First-principles data

r2SCAN predicts that tetragonal LaMn<sub>2</sub>Si<sub>2</sub> in I4/mmm, No. 139 has a maximum atomic magnetic moment μ<sub>max</sub> of 3.53 Bohr magnetons, a volume magnetization μ<sub>0M</sub> of 0.00 T, a magnitude of the spin polarization at the Fermi level of 0.00 % and an energy change from FM to the most stable non-FM ordering of -127 meV per magnetic atom. In experiments on it, the ordered moment is 2.74 μB (for Mn, 4.2 K, neutron powder diffraction) and the net moment is 0.688 μB/atom (give or take 0.08, the ferromagnetic component of a canted order, at 3 K, by neutron diffraction, on a powder).